Al₂MgSe₄ [#82]; GGA-PBEsol; calculated largest spacing between adjacent energy levels near the Fermi level: 2.640 eV; calculated energy of the lowest unoccupied state relative to the highest occupied state: 2.640 eV
Sn6SiO8 [I-4m2], Ga substituting for Sn, 1 in 12; GGA-PBEsol (remark: doubtful: the moment doesn't fit the electron count, so bands are partly filled on this k-mesh); calculated largest spacing between adjacent energy levels near the Fermi level: 0.346 eV; calculated energy of the lowest unoccupied state relative to the highest occupied state: 0.000 eV
AcI₆Na₂Rb [#146]; PBE0; calculated largest spacing between adjacent energy levels near the Fermi level: 5.611 eV; calculated energy of the lowest unoccupied state relative to the highest occupied state: 5.611 eV
WSSe, Sb substituting for W (next to 4 S and 2 Se) in a sheet, 8.33% Sb; HSE; calculated largest spacing between adjacent energy levels near the Fermi level: 0.705 eV; calculated energy of the lowest unoccupied state relative to the highest occupied state: 0.000 eV
MgCdZnO3 [C2/m], Y substituting for Mg, 1 in 6; r²SCAN; calculated largest spacing between adjacent energy levels near the Fermi level: 1.089 eV; calculated energy of the lowest unoccupied state relative to the highest occupied state: 0.000 eV
2H-WTe2 [P63/mmc]; r²SCAN; calculated largest spacing between adjacent energy levels near the Fermi level: 0.981 eV; calculated energy of the lowest unoccupied state relative to the highest occupied state: 0.981 eV [lab value: WTe2 (1T' monolayer, Pmn21): band gap 0.06 eV (monolayer, film, doped, ARPES)]
Cd₂S₃Se₃Zn₄ [#25]; HSE; calculated largest spacing between adjacent energy levels near the Fermi level: 2.133 eV; calculated energy of the lowest unoccupied state relative to the highest occupied state: 2.133 eV
O₂Si [#15], Ir-for-Si substitution (Ir_{Si}) (site 2 of 2), 1/18 substitution; r²SCAN (remark: doubtful: the cell isn't fully relaxed); calculated largest spacing between adjacent energy levels near the Fermi level: 2.120 eV; calculated energy of the lowest unoccupied state relative to the highest occupied state: 1.229 eV [lab value: undoped O2Si (amorphous, fused silica): band gap 9.0 eV (298 K)]
Ge₅Si₇ [#6]; HSE; calculated largest spacing between adjacent energy levels near the Fermi level: 0.941 eV; calculated energy of the lowest unoccupied state relative to the highest occupied state: 0.941 eV
V2Si2O7 [C2/m]; HSE (remark: doubtful); calculated largest spacing between adjacent energy levels near the Fermi level: 2.808 eV
BiO₃Y [#15], Ge-for-Bi substitution (Ge_{Bi}), 1/8 substitution; GGA-PBEsol (remark: doubtful: this method may have relaxed the cell to another structure than the given one); calculated largest spacing between adjacent energy levels near the Fermi level: 1.254 eV; calculated energy of the lowest unoccupied state relative to the highest occupied state: 0.561 eV [lab value: BiO3Y (defective fluorite-type cubic, Fm-3m): smallest direct gap 3.6 eV (film, spectroscopic ellipsometry and optical transmission)]
AlClS [#11]; mTASK; calculated largest spacing between adjacent energy levels near the Fermi level: 5.874 eV; calculated energy of the lowest unoccupied state relative to the highest occupied state: 5.874 eV
As₂Ga₃N [#20]; DD-r2SCANH; calculated largest spacing between adjacent energy levels near the Fermi level: 1.090 eV; calculated energy of the lowest unoccupied state relative to the highest occupied state: 1.090 eV
Cl₃NY₂ [#60], neutral N vacancy (V_{N}), 24-atom simulation cell; HSE; calculated largest spacing between adjacent energy levels near the Fermi level: 2.109 eV; calculated energy of the lowest unoccupied state relative to the highest occupied state: 0.680 eV; total magnetization of the cell: 1 μB; largest atomic spin magnetic moment: 0.098 μB
As₂GeMg [#122], Zn-for-Mg substitution (Zn_{Mg}), 1/8 substitution; DD-r2SCANH; calculated largest spacing between adjacent energy levels near the Fermi level: 1.476 eV; calculated energy of the lowest unoccupied state relative to the highest occupied state: 1.476 eV
Ba2BiSbO6 [R-3], Y substituting for Ba, 1 in 8; HSE; calculated largest spacing between adjacent energy levels near the Fermi level: 2.494 eV; calculated energy of the lowest unoccupied state relative to the highest occupied state: 0.000 eV